Simulation summary

[DFT-PBEsol] Ag3HfF7 in Cm: mean electron effective mass = 0.66 electron masses
[PET-OMat-S (machine-learned potential)] LuNi₆Se₈ in Fm-3m (remark: without LO-TO splitting): highest zone-center phonon frequency = 267 cm⁻¹
[DFT-r2SCAN] LaPdPtGe₂ in I-4m2: density = 9.948 g/cm³, mean distance to the nearest neighbour = 2.695 Å, lattice constant a = 4.398 Å, lattice constant c = 10.11 Å, mean distance from the La site to its 16 nearest neighbours = 3.355 Å
[PET-MAD-S 1.6 (machine-learned potential)] Zr₅As₄ in P6₃/mcm: formation energy = -1.15 eV per atom
[PET-OMat-S (machine-learned potential)] CoNi₂ in C2/m: lowest optical phonon at the zone centre (negative if imaginary) = 174.7 cm⁻¹
[DFT-r2SCAN] Pt₇Cu in Fm-3m, P = 10 GPa: volume = 14.4 Å³ per atom [measured: Pt7Cu (Fm-3m) at ambient pressure: volume = 14.77 Å³/atom (diffraction)]
[DFT-PBEsol] Zr2S in P63/mmc, at 2.5 GPa: density of states within about 0.2 eV of the Fermi level = 0.435 states/eV per atom
[v2-sregTM] SnMo₂S₃Se₃ in P3m1: density of states within about 0.2 eV of the Fermi level = 0.146 states/eV per atom
[vdW-DF] Pd₂AuTe₆ in P-31m, under biaxial strain of +2.4% in the (0001) plane: density of states within about 0.2 eV of the Fermi level = 0.543 states/eV per atom
[optPBE-vdW] FeWO₄ in P-1: theoretical band gap = 0.00 eV
[PBEsol+DMFT] MoPtPdCu in F-43m, cell parameters taken from CoPtPdCu: largest lasting moment of a d shell in the paramagnet = 0.343 μB, largest instantaneous moment of a d shell = 1.825 μB, mass enhancement of the quasiparticles = 1.174
[PBEsol+SOC] MnNiPt₆ in I4/mmm: density of states within about 0.2 eV of the Fermi level = 1.176 states/eV per atom, largest spin moment on one atom = 3.431 μB, largest orbital moment on one atom, in size = 0.054 μB